DFT results

Crystal & Space group & Case & Method & Remark & Computed smallest direct band-gap energy E_g,dir [eV] & observed \\
\hline
eitelite Na2Mg(CO3)2 & - & - & HSEsol & - & 6.70 & - \\
zincospiroffite (Zn2Te3O8) & - & - & HSE06+D3 & - & 4.84 & - \\
orthorhombic Ba2YInTe5 & Cmc2_1, #36 & on the r2SCAN+rVV10 structure & PBE0 & - & 2.02 & band gap 1.36 eV (powder, diffuse reflectance) \\
olivine-type Tm2ZnS4 & - & - & r2SCAN+rVV10 & 4f levels left out & 2.72 & band gap 3.6 eV (olivine type) \\
monoclinic zirconium triselenide (ZrSe3) & P2_1/m, #11 & on the r2SCAN+rVV10 structure & G0W0@r2SCAN, plus r2SCAN's shift by spin-orbit coupling & - & 1.47 & - \\
tetragonal Cs2Hg6S7 & P4_2nm, #102 & - & r2SCAN0 & - & 2.30 & band gap 1.64 eV (direct) \\
trigonal CsTa3O6(SeO3)2 & P-3m1, #164 & - & PBE & - & 2.61 & - \\
monoclinic gold(III) chloride (AuCl3) & P2_1/c, #14 & - & BLYP & it relaxed far from the starting structure & 1.43 & - \\
orthorhombic barium magnesium fluoride (BaMgF4) & Cmc2_1, #36 & - & r2SCAN & - & 8.03 & optical gap 9.5 eV (absorption onset from transmission and excitation spectra) \\
monoclinic Pr2Te4O11 & C2/c, #15 & - & r2SCAN0 & 4f levels left out & 5.97 & - \\
Sm2O3 & C2/m & - & HSE06+D3 & 4f levels left out & 5.48 & Sm2O3 (B-form, C2/m): optical gap 5.04 eV (film, 298 K, UV absorption edge) \\
hexagonal calcium zinc oxysulfide (CaZnOS) & P6_3mc, #186 & - & HSE06+D3 & - & 4.18 & band gap 3.7 eV (hexagonal) \\
zinc-blende BeS & F-43m & on the r2SCAN structure & HSE06 with spin-orbit coupling & - & 6.77 & - \\
mullite-type Bi2Fe4O9 & - & - & HSE06 & - & 3.60 & Bi2Fe4O9 (Pbam): smallest direct gap 2.8 eV (film, optical) \\
Rb2ZrF6 & P-3m1 & - & r2SCAN & - & 7.61 & - \\
chalcopyrite cadmium tin phosphide & - & - & B3LYP & - & 1.09 & band gap 1.16 eV (300 K, reflectance spectra) \\
tetragonal palladium sulfide & - & - & HSE06+D3 & - & 1.14 & band gap 1.6 eV \\
cubic silicon tetraiodide (SiI4) & Pa-3, #205 & - & HSEsol & - & 3.89 & - \\
LuCd4O(BO3)3 & Cm & on the r2SCAN structure & DD-RSH-CAM with spin-orbit coupling & - & 5.42 & - \\
monoclinic Pb7O4(BO3)Br3 & C2/c, #15 & on the r2SCAN structure & HSE06 with spin-orbit coupling & - & 2.69 & - \\
orthorhombic zinc silicon nitride & - & on the r2SCAN structure & HSE06 & - & 5.17 & - \\
orthorhombic lanthanum scandate & Pnma, #62 & on the r2SCAN structure & PBE0 & - & 6.61 & band gap 6.0 eV (onset of optical conductivity) \\
tetragonal Tl4CdI6 & P4/mnc, #128 & on the r2SCAN+rVV10 structure & G0W0@r2SCAN, plus r2SCAN's shift by spin-orbit coupling & - & 2.91 & band gap 2.8 eV \\
monoclinic RbBiGeS4 & P2_1/c, #14 & - & HSE06+D3 & - & 2.68 & - \\